Calculated properties

trigonal Sr2In6Ge (strontium indium germanide) [P-3m1] was studied in LDA, where its average volume per atom equals 26 A^3/atom.

Within vdW-DF-C09, tetragonal Rb2CuBr7 (rubidium copper bromide) [I4/mmm] (remark: doubtful: it includes the strain energy of another functional's geometry) is found to have a heat of formation of -1.1 eV atom⁻¹.

Within HSE06, AuSbSe [C2/m] (at 4 GPa) is found to have a density of states within about 0.2 eV of the Fermi energy of 0.223 states/eV per atom.

Within r²SCAN, trigonal Ba3CaCo2O8 (barium calcium cobalt oxide) [P-3m1] (remark: not the ground state) is found to have a largest single-site spin moment (m_max) of 3.127 μB.

trigonal intermetallic IrNi4Ag [P3m1] was studied in optB86b-vdW, where its density of states within about 0.2 eV of the Fermi energy equals 1.653 states/eV per atom, its spin polarization near the Fermi level equals -61.89 % and its largest single-site spin moment (m_max) equals 0.675 μB.

Hf4GaS8 [F-43m] was studied in MS0, where its density of states within about 0.4 eV of the Fermi energy equals 0.393 states/eV per atom.

Within r²SCAN, triclinic MgCd2Zn2O5 (magnesium cadmium zinc oxide) [P1] (Cm configuration) is found to have an energy relative to the ordered Imm2 structure of 6.246 meV/atom.

Within PBEsol, BaRhSi [P213] is found to have an average volume per atom of 24 A^3/atom.

monoclinic MgZnHg4Se6 (magnesium zinc mercury selenide) [Cm] was studied in HSE06, where its unit cell dimension a equals 7.420 Å, its b equals 12.84 Å, its lattice parameter c equals 7.421 Å, its volumetric mass density equals 6.799 g/cc, its average nearest-neighbor distance ⟨d_NN⟩ equals 2.564 Å and its β (conventional cell) equals 109.3 °.

tetragonal Ca2IrO4 (calcium iridium oxide) [I4/mmm] was studied in HLE17, where its density of states within about 0.2 eV of the Fermi energy equals 0.570 states/eV per atom.

Within PET-MAD-S 1.6 (machine-learned potential), orthorhombic ZnSiSbAs [I2_12_12_1] (remark: without LO-TO splitting) is found to have a top zone-centre optical mode of 359 cm^-1.

rhombohedral SrCa2Ga4O9 (strontium calcium gallium oxide) [R32] was studied in HSE06 (remark: doubtful: it includes the strain energy of another functional's geometry), where its heat of formation equals -2.3 eV atom⁻¹.

Within r²SCAN, tetragonal HfAuGeSi [P4/nmm] is found to have a heat of formation of -0.3 eV atom⁻¹.

trigonal intermetallic CoAgSn2 [P-3m1] was studied in LDA, where its density of states within about 0.2 eV of the Fermi energy equals 0.671 states/eV per atom and its average v_F equals 5.300 10⁵ m/s.

Within PBE0, tetragonal Nb2CoIrSi2 (niobium cobalt iridium silicide) [P-4m2] is found to have a calculated minimum direct band gap of 1.988 eV.

Within PET-OMAD-S (machine-learned potential), TiRuAl [Amm2] (-1.5% uniaxial strain along [001]) is found to have an average volume per atom of 15 A^3/atom.

triclinic intermetallic Co2NiIr2Al5 [P-1] was studied in HSE06 (remark: doubtful: it includes the strain energy of another functional's geometry), where its heat of formation equals -0.8 eV atom⁻¹.

monoclinic Ba3Cu6SiGe2 [C2/c] was studied in PET-OMAD-S (machine-learned potential), where its Voigt–Reuss–Hill shear modulus equals 26.45 GPa, its Young's modulus E in the Hill approximation equals 68.42 GPa, its highest zone-center phonon frequency of the computed cell equals 331.4 cm^-1, its E − E(C2/m order, 67% unlike pairs) equals 0.100 meV/atom, its ν_H equals 0.293 and its longitudinal sound velocity v_l (polycrystalline) equals 3.790 km/s.

Mn3Ge [Pm-3n] was studied in rev-vdW-DF2, where its density of states within about 0.2 eV of the Fermi energy equals 1.569 states/eV per atom, its spin polarization near the Fermi level equals 43.10 % and its largest single-site spin moment (m_max) equals 0.704 μB. As measured, Mn3Ge (hexagonal, breathing kagome, P63/mmc) has an ordered moment of 2.2 μB (for Mn, 10 K, polarized neutron diffraction).

Within r²SCAN, monoclinic In2HfZrF10 (indium hafnium zirconium fluoride) [Cm] (fixed In2ZrTiF10 cell) (remark: doubtful) is found to have a conduction-band effective mass of 3.42 m_e.

Within optB88-vdW, monoclinic intermetallic MnIrZn4 [C2/m] is found to have a calculated energy band gap of 0.0 eV.

omega-phase titanium was studied in SCAN+rVV10, where its average volume per atom equals 17 A^3/atom. Experiment gives Ti (P63/mmc) a volume of 17.64 Å³/atom (diffraction).

tetragonal LiCdBN2 [I-4m2] was studied in AM05+U, where its total (electronic + ionic) dielectric constant equals 9.

ilmenite-type MnGeO3 [R-3] (-1% biaxial strain in the (0001) plane) was studied in r²SCAN, where its unit cell dimension a equals 4.967 Å, its lattice parameter c equals 14.49 Å, its volumetric mass density equals 5.652 g/cc, its average nearest-neighbor distance ⟨d_NN⟩ equals 1.911 Å, its min. Mn–1NN distance equals 2.076 Å and its longest Mn bond length in the first coordination shell equals 2.318 Å. In the lab, unstrained MnGeO3 (R-3) shows a = 5.015, c = 14.324 Å (X-ray diffraction). In the lab, unstrained MnGeO3 (orthopyroxene, Pbca) shows a density of 4.777 g/cm³ (calculated from lattice constants, X-ray diffraction).

Within SevenNet-l3i5 (machine-learned potential), Ru5Pt4 [I4/mmm] (+1% uniaxial strain along [110]) is found to have an average volume per atom of 15 A^3/atom.

orthorhombic intermetallic FeCoPt [Pnma] (fixed FeCoNi cell) was studied in r²SCAN, where its magnetic moment equals 1.6 μB per atom.

orthorhombic GaAl5As6 (gallium aluminum arsenide) [Pmm2] (at a pressure of 2 GPa) was studied in PBEsol, where its average volume per atom equals 22 A^3/atom.

tetragonal NbCoSe2 (niobium cobalt selenide) [P-4m2] (biaxial ε_∥ = +3.6%, (001) plane) was studied in rVV10, where its average volume per atom equals 22 A^3/atom.

Within r²SCAN, trigonal manganese monoselenide [P-3m1] is found to have a calculated energy band gap of 1.4 eV. When MnSe (NaCl type, Fm-3m) is measured, the band gap is 2.5 eV.

Within WC, trigonal Pb5CdS3Te3 [P3m1] is found to have a heat of formation of -0.4 eV atom⁻¹.

rock-salt burnt lime was studied in LDA, where its average volume per atom equals 13 A^3/atom. Experimentally, it has a volume of 13.97 Å³/atom (293 K, diffraction).

Within rVV10, C3H6N6O5 [P21/c] (at 1.5 GPa) is found to have a lowest optical phonon frequency at Γ (imaginary shown as negative) of 42.32 cm^-1.